orthorhombic ordered Sn0.3Si0.7 [Imm2, orthorhombic] / DFT (PBEsol) / volume 23.9 Å³ per atom
cubic wolfram (W) [Im-3m, cubic] / AM05 / bulk modulus 337 GPa; vs experiment: bulk modulus = 311 GPa (293 K)
monoclinic Al4BaGe4Zr [P2/m, monoclinic], (001) in-plane biaxial strain of -1.5% / DFT (r2SCAN) / density of states within about 0.2 eV of the Fermi level 0.376 states/eV per atom
orthorhombic ordered TiSi0.25Ge0.75 [Pmm2, orthorhombic] / DFT (PBE) (remark: doubtful) / density of states within about 0.2 eV of the Fermi level 0.453 states/eV per atom
stannite-type Cu2GeTe4Zn, -1.5% uniaxial strain parallel to [001] / DFT (r2SCAN) (remark: without LO-TO splitting) / highest zone-center phonon 223 cm⁻¹
trigonal N5NbTiW3 [P3m1, trigonal] / DFT (PBE) / density of states within about 0.2 eV of the Fermi level 0.461 states/eV per atom
trigonal Ga2InO6Sc [P-3m1, trigonal], (10-10) in-plane biaxial strain of -3% / WC / calculated smallest direct gap 2.525 eV
MgAlSe2I [P2/m] / PBE+D3(BJ) / formation energy -0.72 eV per atom
monoclinic AsBi4ClTe4 [C2/m, monoclinic], (100) in-plane biaxial strain of -1% / PBE+D3(BJ) / longest distance from As to its first shell of neighbours 3.014 Å / strain normal to the (100) plane 1.162 %
hexagonal Al3Sn [P63/mmc, hexagonal] / rSCAN / density of states within about 0.2 eV of the Fermi level 0.489 states/eV per atom
trigonal SSeTi [P-3m1, trigonal] / r2SCAN+D3(BJ) / elastic constant C33 45.85 GPa / elastic constant C44 15.12 GPa / Poisson's ratio (Hill average) 0.212
CdSnZnO3 [P4mm] / PBE+D3(BJ) / lattice constant a 3.971 Å / lattice constant c 10.84 Å / density 6.694 g/cm³ / mean distance to the nearest neighbour 2.134 Å
diamond cubic metallic lead / DFT (PBEsol) / calculated band gap 0.00 eV; vs experiment: Pb (Fm-3m): band gap = 0 eV (a metal, no gap)
tetragonal As2OTe2 [P4/nmm, tetragonal], at a pressure of 4 GPa / SCAN / calculated band gap 0.00 eV
orthorhombic AsIn3P2 [Imm2, orthorhombic] / hybrid DFT (HSE06) / calculated band gap 0.86 eV
hexagonal close-packed technetium, +1.2% uniaxial strain parallel to [1-100] / WC+SOC / density of states within about 0.2 eV of the Fermi level 0.980 states/eV per atom / mean Fermi velocity 5.022 10⁵ m/s